Simulation summary

crystal & space group & system & theory & remark & result & observed \\
\hline
HfTiAg4Al2 & P-6m2 & - & DFT-r2SCAN & - & density 8.338 g/cm³; mean distance to the nearest neighbour 2.690 Å; lattice constant a 4.416 Å; lattice constant c 8.395 Å; mean distance from the Ag site to its 11 nearest neighbours 2.823 Å & - \\
ZrTiC & P-62m, hexagonal & - & rev-vdW-DF2 & doubtful: it includes the strain energy of another functional's geometry & formation energy -0.40 eV/atom & - \\
Ra2SrS3 & Immm & - & DFT-r2SCAN & - & volume 33.4 Å³/atom & - \\
Ta$_{6}$MoRh & Cmmm, orthorhombic & - & DFT-r2SCAN & - & density of states within about 0.2 eV of the Fermi level 0.673 states/eV per atom & - \\
Ga$_{2}$AlAsSb$_{2}$ & I-4m2, tetragonal & - & DFT-HSE06 & - & calculated band gap 0.00 eV & - \\
B1 PbS & - & [110] axis strained by +1%, remaining dimensions unchanged & DFT-PBEsol & without LO-TO splitting & highest zone-center phonon 63 cm-1 & unstrained PbS (Fm-3m): highest zone-centre phonon 65 cm⁻¹ (at 300 K) \\
MgVPb & P4/nmm, tetragonal & P = 4 GPa & PET-MAD-S 1.6 (machine-learned potential) & - & volume 19.5 Å³/atom & - \\
IrNi & P4/mmm, tetragonal & - & DFT-PBEsol & without LO-TO splitting & highest zone-center phonon 255 cm-1 & - \\
ordered MgSe$_{0.5}$Te$_{0.5}$ & R3m, rhombohedral & - & WC & - & formation energy -1.02 eV/atom & - \\
SrCaMgPSb & Cmc2$_{1}$, orthorhombic & - & DFT (LDA) & - & hole mass (harmonic mean over directions) 0.448 m_e & - \\
InGaS$_{2}$Se & Cm, monoclinic & +0.75% (001) biaxial strain & r2SCAN+SOC & - & volume 25.5 Å³/atom & - \\
Y$_{3}$LuO$_{6}$ & P3m1, trigonal & lattice parameters set to La$_{3}$LuO$_{6}$ values & vdW-DF2 & - & calculated smallest direct gap 3.708 eV & - \\
Cu$_{2}$PbGeCl$_{6}$ & R-3, rhombohedral & - & DFT-PBEsol & - & formation energy -0.76 eV/atom & - \\
cubic inverse perovskite Ca$_{3}$GeO & - & [001] axis strained by +1.5%, remaining dimensions unchanged & MS2 & - & calculated smallest direct gap 0.187 eV & unstrained Ca3GeO (Imma): band gap 0.8 eV (powder, diffuse reflectance) \\
Ca$_{3}$Pd$_{6}$Sn$_{2}$Pb & C2/m, monoclinic & - & DFT-r2SCAN & - & volume 21.3 Å³/atom & - \\
CuZn$_{3}$Te$_{4}$ & P-43m, cubic & -1% (110) biaxial strain & MACE-MPA-0 (machine-learned potential) & without LO-TO splitting & highest zone-center phonon 170 cm-1 & - \\